SCAN+rVV10 gives Pt5Zn2Al (space group Pbam) a density of states within about 0.4 eV of the Fermi level of 0.366 states/eV per atom.
MS-B86bl predicts that CdZnS2 (space group Pmn2_1) has a theoretical band gap of 1.88 eV.
r²SCAN gives a neutral vacant Ir site in Sr2CaLaIr (space group P4/mmm) (30-atom simulation cell) a mean outward shift of the defect site's first shell of neighbours of 0.083 Å and a largest shift of a host atom of 0.158 Å.
LDA gives a neutral Ni-on-Pd antisite (next to 4 Fe, 3 Ni, 3 Pd and 2 Pt) in Fe3PtPd3Ni5 (space group Pm) (24-atom cell, from the pure elements) (remark: doubtful: it includes the strain energy of another functional's geometry) a formation energy of 0.41 eV.
OFR2 gives substitutional Nb on the Mo site in MoNi5 (space group F-43m) (substituted fraction x = 1/4) a density of states within about 0.4 eV of the Fermi level of 0.938 states/eV per atom.
PET-OMat-S (machine-learned potential) gives LaY3Zn3Ga (space group R3m) a transverse speed of sound in a polycrystal of 2.255 km/s and an elastic Debye temperature of 259.3 K.
HSE06 predicts that the Mg6In2Ga(10-10) surface (space group P-62m) (t_film = 13.9 Å) has a theoretical band gap of 0.00 eV.
PBEsol gives a neutral Ni-on-Pd antisite defect in VPdNi6 (space group P4/mmm) (32-atom simulation cell) a density of states within about 0.4 eV of the Fermi level of 1.405 states/eV per atom, a spin polarisation near the Fermi level of -9.71 %, a net spin moment of the cell of 2.164 μB and a largest spin moment on one atom of 0.258 μB.
BEEF-vdW gives antifluorite magnesium methanide a theoretical band gap of 0.78 eV.
HSE06 gives Ga3Al4N3As4 (space group Imm2) a formation energy of -0.40 eV/atom.
r²SCAN gives the PbSnTe2(11-20) surface (space group R3m) (t_film = 4.4 Å) an electron affinity of 3.95 eV.
PBEsol gives SnZn2HgS4 (space group P-42m) a formation energy of -0.43 eV/atom.
HSE06 predicts that a film, in (101) orientation, of Ti3RuZn2 (~9 Å thick ({310} of the parent cubic lattice), outermost Ti replaced by Nb) has a theoretical band gap of 0.00 eV.
r²SCAN predicts that beta-Ga2O3 (space group C2/m) has a volume of 10.6 Å³/atom. Measurements on it find a volume of 10.44 Å³/atom (273 K, diffraction).
r²SCAN predicts that WNi2 (space group P6/mmm) has a formation energy of 0.00 eV/atom.
r²SCAN predicts that the (100) surface of CdSnWO6 (space group P42nm) (7.3 Å film) has a surface energy of 0.99 J/m2.